DFT (LDA) predicts that 3R-MoTe$_2$ (remark: doubtful: it includes the strain energy of another functional's geometry) has an energy of formation of -0.3 eV/atom. Measurements on MoTe2 (P21/m) find a formation enthalpy of -84 kJ/mol (powder, 298.15 K, quoted from O'Hare and Hope).

r2SCAN+rVV10 gives a 2D sheet of rhombohedral GeSb$_2$Se$_4$ [#160] (1 layer) (remark: doubtful: it includes the strain energy of another functional's geometry) an energy of formation of -0.2 eV/atom.

DFT (PBE) gives BiTaS4 [Cm] (remark: doubtful: it includes the strain energy of another functional's geometry) an energy of formation of -0.5 eV/atom.

DFT (LDA) predicts that tetragonal InGa$_3$Te$_4$ (indium gallium telluride) [#97] has an energy of formation of -0.2 eV/atom.

DFT (PBEsol) predicts that orthorhombic CaHgF$_4$ (calcium mercury fluoride) [#65] has an energy of formation of -2.6 eV/atom.

DFT (LDA) predicts that rhombohedral Hg$_3$Zn$_2$Se$_2$Te$_3$ [#160] (remark: doubtful: it includes the strain energy of another functional's geometry) has an energy of formation of -0.2 eV/atom.

MACE-MPA-0 (machine-learned potential) gives NbCu [P63/mmc] an energy of formation of 0.6 eV/atom.

DFT (PBE) predicts that CaMg2AsN [C2/m] has an energy of formation of -0.7 eV/atom.

DFT (PBEsol) gives V5S4 [I4/m] an energy of formation of -1.1 eV/atom.

DFT (LDA) predicts that trigonal HfZrS$_3$Te [#156] has an energy of formation of -1.5 eV/atom.

DFT (PBEsol) predicts that monoclinic Sc$_2$Sb$_2$SeTe$_5$ [#8] has an energy of formation of -0.6 eV/atom.

r2SCAN+D3(BJ) gives a 2D sheet of monoclinic Ga$_2$AsI [#8] (1 layer) an energy of formation of -0.2 eV/atom.